According to r²SCAN+D3(BJ), the neutral Te_Se defect (3-fold site) in Sb2SeTe2 [P1] (30-atom supercell, referenced to the pure elements) (remark: doubtful: it includes the strain energy of another functional's geometry) has a defect formation energy of 0.3 eV.

At the PBEsol level, a (001)-oriented surface of pseudobrookite-type MgTi2O5 (t_film = 5.0 Å) shows a VBM depth below vacuum of 6.0 eV.

According to HSE06, the (100) surface of TiSnO4 [Cmmm] (10.0 Å film) has a calculated band-gap energy of 2.5 eV.

At the PBEsol level, the (110) surface of Hf2RuNi [P4/mmm] (8.9 Å film) shows a calculated band-gap energy of 0.0 eV.

At the rVV10 level, Zr2SnMoTe8 [P2/m] (remark: not the ground state) shows a density of states within about 0.4 eV of the Fermi energy of 0.541 states/eV per atom, a spin polarisation near the Fermi level of 14.46 % and a largest atomic spin magnetic moment of 0.729 μB.

At the r2SCAN level, the (100) surface of Be3Ni [I4/mmm] (9.4 Å film) shows a vacuum work function of 4.7 eV.

At the r2SCAN level, cubic Na2WO4 shows an average volume per atom of 13 Å³ per atom. Measurements on Na2WO4 (Fd-3m) find a volume of 13.59 Å³/atom (298 K, diffraction).

According to PBEsol, PbTiO3 [Amm2] has an average volume per atom of 12 Å³ per atom. Experimentally, PbTiO3 (P4mm) has a volume of 12.63 Å³/atom (diffraction).

At the optB86b-vdW level, the Ca_K defect (11-fold site) in K3As [P6_3/mmc] (x_Ca = 5.56%) (remark: doubtful: the moment doesn't fit the electron count, so bands are partly filled on this k-mesh) shows a net magnetic moment of the simulation cell (spin only) of 0.747 μB and a largest atomic spin magnetic moment of 0.014 μB.

According to PBE, the (010) surface of PbGeO4 [Cmmm] (13.7 Å film) has an EA of 7.3 eV.

According to PBEsol, the In_Si defect in Mn5Si3-type Y5Si3 (1/12 substitution) has a cell length a of 8.408 Å, a c-axis length of 6.315 Å, a mean distance between the dopant and its 11 nearest neighbours of 3.225 Å and a volumetric strain based on volume per atom of 1.467 %.

According to PET-OMAD-S+D3(BJ) (machine-learned potential), WMoS2Se2 [Pm] has an E_form of -0.8 eV/atom.

At the rSCAN level, the Hg_Cd defect in cubic perovskite CsCdF3 [Pm-3m] (1/8 substitution) (remark: doubtful: it includes the strain energy of another functional's geometry) shows a substitution energy of 2.6 eV.

At the PBE level, the C_N defect in GaAl3N4 [P-43m] (x_C = 25%) shows a calculated largest Eg near the Fermi energy of 1.758 eV and a calculated energy separation between the highest filled and lowest empty states of 0.000 eV. When Al0.75Ga0.25N (alloy, wurtzite, P63mc) is measured, the band gap is 5.25 eV (film, 300 K, deep-UV photoluminescence).

At the PBEsol level, a sheet of MgZnSn6O8 shows a mean nearest-neighbour distance of 2.096 Å, a distance between the outermost atomic planes of 2.404 Å, a cell length a of 7.727 Å, a cell length b of 15.14 Å, a mean bond length at the Mg site for 4-fold coordination of 1.987 Å and a mean bond length at the Zn site for 4-fold coordination of 1.989 Å.

According to PBE, Hf2ZrTiO8 [P-42m] (remark: doubtful) has a mean bond length at the Zr site for 4-fold coordination of 2.119 Å.

At the LDA level, the Si_Bi defect in In2GaP2Bi [P3m1] (1/4 substitution) (remark: doubtful: it includes the strain energy of another functional's geometry) shows a substitution energy of -0.1 eV.

According to PBE, a (100)-oriented surface of LaSi2TaO8 [I-4m2] (t_film = 10.4 Å) has an EA of 4.0 eV.

At the PBE level, the neutral H_i defect in BiInO3 [R32] (supercell of 30 atoms) shows a calculated largest Eg near the Fermi energy of 1.574 eV and a calculated energy separation between the highest filled and lowest empty states of 0.000 eV.

At the PBE level, the (100) surface of matlockite PbFCl [P4/nmm] (8.0 Å film) shows a specific surface energy of 0.2 J/m².

At the PET-OMat-S+D3(BJ) (machine-learned potential) level, a (100)-oriented surface of NbAsP [C2/m] (t_film = 8.0 Å) shows a specific surface energy of 1.8 J/m².

At the PBE level, ZrTiO4 [C2/m] shows a cell length a of 10.98 Å, a cell length b of 3.918 Å, a c-axis length of 7.832 Å, a mass density of 4.292 g/cm^3, a mean nearest-neighbour distance of 1.980 Å and a conventional-cell β of 111.0 degrees. When ZrTiO4 (orthorhombic, Pbcn) is measured, the density is 5.06 g/cm³.

At the PET-OMat-S (machine-learned potential) level, Mo3CrN4 [P-6m2] shows a Voigt–Reuss–Hill shear modulus of 188.6 GPa, a VRH-averaged elastic modulus E of 473.2 GPa, an elastic stiffness coefficient c11 of 527.9 GPa, an elastic stiffness coefficient c12 of 196.7 GPa, an elastic stiffness coefficient c13 of 180.6 GPa and an elastic stiffness coefficient c33 of 744.9 GPa.

At the PBE+D3(BJ) level, a free-standing 2D crystal of α-TiNI [Pmmn] (3-layer) shows a calculated band-gap energy of 0.0 eV.